Simulation summary

At the r2SCAN+rVV10 level, Rb2IrBr2Cl4 [I4/mmm] shows an atomic volume of 27.4 Å3/atom.
According to r²SCAN, RbZr2(PO4)3 [R-3c] has an atomic volume of 14.9 Å3/atom.
According to r²SCAN, rhombohedral silver palladium fluoride Ag3PdF8 [R-3m] has an atomic volume of 13.7 Å3/atom.
At the r²SCAN level, BaYPt2Ga2 [P-3m1] shows an atomic volume of 23.2 Å3/atom.
At the r²SCAN level, BaAl4O7 [Pnma] shows an atomic volume of 13.5 Å3/atom.
According to r²SCAN, K2NaPaO4 [P2/m] has an atomic volume of 16.4 Å3/atom.
At the r²SCAN level, orthorhombic YAuOSe [Cmme] shows an atomic volume of 18.8 Å3/atom.
According to r2SCAN+rVV10, triclinic C12H10BrNO [P-1] has an atomic volume of 10.5 Å3/atom.
At the r²SCAN level, orthorhombic Ca5Mg intermetallic [Cmmm] shows an atomic volume of 38.8 Å3/atom.
According to r²SCAN, monoclinic Y3InAl3 intermetallic [C2/m] has an atomic volume of 24.5 Å3/atom.
According to r²SCAN, monoclinic silver fluoride Ag2F3 [C2/c] has an atomic volume of 14.6 Å3/atom.
At the r²SCAN level, cubic HfZn22 intermetallic [Fd-3m] shows an atomic volume of 14.6 Å3/atom.
According to r²SCAN, monoclinic Ba3PdIn2 intermetallic [C2/c] has an atomic volume of 38.1 Å3/atom.
At the r²SCAN level, NbB [Pnma] shows an atomic volume of 11.4 Å3/atom. Measurements on NbB (Cmcm) find a volume of 11.39 Å³/atom (diffraction).
According to r²SCAN, monoclinic Ta2Pd4Pt intermetallic [C2/m] has an atomic volume of 15.5 Å3/atom.
According to r2SCAN+rVV10, triclinic C14H10N2O9Re2 [P-1] has an atomic volume of 11.9 Å3/atom.
According to r²SCAN, Na3GaP2 [Ibam] has an atomic volume of 22.6 Å3/atom.
At the r²SCAN level, tetragonal Sc2CuAu2ZnAl2 [P-4m2] shows an atomic volume of 16.5 Å3/atom.
At the r²SCAN level, Au6Zn8Ga [R-3] shows an atomic volume of 17.2 Å3/atom.
According to r2SCAN+U, tetragonal CuFeTeO6 [P42nm] has an atomic volume of 10.5 Å3/atom.
According to r²SCAN, cubic TiMnRuRh intermetallic [F-43m] has an atomic volume of 14.2 Å3/atom.
At the r²SCAN level, orthorhombic thulium iron silicide TmFe4Si2 [Pnnm] shows an atomic volume of 13.9 Å3/atom.
According to r2SCAN+rVV10, monoclinic Pb2SnAt6 [C2/m] has an atomic volume of 43.9 Å3/atom.
At the r2SCAN+rVV10 level, CsBSe2 [C2/c] shows an atomic volume of 28.5 Å3/atom.
At the r²SCAN level, trigonal SrCaAu2Zn2 intermetallic [P-3m1] shows an atomic volume of 23.4 Å3/atom.
At the r²SCAN level, orthorhombic Rh2SbAs [Pmn21] shows an atomic volume of 17.1 Å3/atom.
According to r2SCAN+rVV10, triclinic C10H16N4O7Zn [P-1] has an atomic volume of 9.1 Å3/atom.
According to r²SCAN, orthorhombic SrRuAl4 intermetallic [Pmma] has an atomic volume of 20.1 Å3/atom.
According to r²SCAN, rhombohedral Zr3Ni8Pt intermetallic [R3m] has an atomic volume of 13.2 Å3/atom.
According to r²SCAN, monoclinic tungsten chromium phosphide W3CrP8 [Cm] has an atomic volume of 14.4 Å3/atom.
At the r²SCAN level, orthorhombic SrCaAl intermetallic [Pnma] shows an atomic volume of 35.0 Å3/atom.
At the r²SCAN level, rhombohedral YSc2MgPt4 intermetallic [R-3m] shows an atomic volume of 18.3 Å3/atom.